Simulation summary

1. threefold vacancy in HfO2, 3 nm on 1.6 nm of SiO2 with a dipole of −0.2 V: VASP (PBEsol, Makov-Payne) E$_{b}$ 0.000 eV, log10 V$_{t}$ shift (mV) 1.36, log10 of the gate leakage current density in A/cm² -3.27, log10 RTS noise [µV] 3.11
2. La1 N1 (space group Cmcm): r2SCAN mass density 6.44 g/cc, energy relative to competing phases 149 meV atom⁻¹, cohesive energy per atom 5.74 eV per atom [experiment: La1 N1 (Fm-3m): cohesive energy = 6.26 eV per atom; La1 N1 (phase not stated): density = 6.85 g/cm³ (theoretical density, cubic)]
3. N1 O1 P1 (space group P2$_{1}$2$_{1}$2$_{1}$), NM calculation: r2SCAN average volume per atom 12.2 Å³ per atom
4. ZnSO4 (space group Cmcm): r2SCAN+rVV10 average volume per atom 10.9 Å³ per atom [experiment: ZnSO4 (Pnma): volume = 11.55 Å³/atom (diffraction)]
5. Ca1 N2 Si1 (space group P2$_{1}$2$_{1}$2$_{1}$): an estimate of Eu²⁺'s light (r2SCAN+U ΔSCF and a learned potential's force constants, scaled to measurement) estimated E$_{em}$(Eu²⁺, 5d → 4f) 2.03 eV
6. threefold-coordinated oxygen vacancy adjacent to La in polar HfO$_{2}$ at Δμ(O) = −2 eV: VASP (PBEsol, Makov-Payne) thermal ionization energy of the first trapped electron 1.45 eV, relaxation energy (1st e⁻) 0.964 eV, optical detrapping energy of the first captured electron 2.42 eV, effective U 0.544 eV, E$_{b}$ 1.63 eV
7. Ca1 H6 Pt1 (space group R$\bar{3}$m): r2SCAN heat of formation -0.46 eV per atom
8. Ir2 Rh1 Sn3 Th3 (space group P$\bar{6}$2m): r2SCAN mass density 12.53 g/cc, energy relative to competing phases -7 meV atom⁻¹, cohesive energy per atom 6.20 eV per atom, DOS(E$_{F}$) 0.26 per eV per atom
9. Ag on Pd(100) (strain +2%, substrate temperature 260 K, deposition rate 0.05 ML/s): VASP (PBE) terrace diffusion barrier 0.507 eV, step-descent barrier 0.491 eV, log10(island count per cm2) 12.96, fraction of the seed layer still exposed at 1 ML 18.8 %, fraction of atoms that exchange places with seed atoms 0.0 %
10. Au2Be (space group I4/mcm): PBE magnetization M 0.00 μB per atom
11. Ho3 Ir1(021) (space group Pnma): r2SCAN (remark: perhaps lowered by a distortion) surface energy γ 1.16 J/m2
12. Au1 Pt4 Sr1 Y4(010) (space group Cmcm): r2SCAN+rVV10 vacuum work function 2.86 eV
13. 4H-SiC, doped with 10^20.15 cm⁻³ Al, grown at 2200 °C with anion share 1 and 10^−1 bar of hydrogen, annealed at 1200 °C: HSE06 defect energies in mass action (remark: hydrogen from H2 or its compound with the anion, whichever gives it the lower chemical potential) log₁₀(p/cm⁻³) 19.14, log₁₀ of the charge carried by compensating defects in e per cm³ 17.12, supersaturation in energy terms -0.142 eV
14. Br3 Tl1 Zn1 (space group P2$_{1}$2$_{1}$2$_{1}$): r2SCAN+rVV10 magnetization M 0.00 μB per atom
15. Br|Si2|H at −2.5% strain with 25×10¹² electrons per cm²: Quantum ESPRESSO (PBE, charged gate) Stark-effect gap shift ΔE$_{g}$ 25 meV
16. Cu1 Li1 Nb2 S4 (space group R$\bar{3}$m): r2SCAN magnetization M 0.00 μB per atom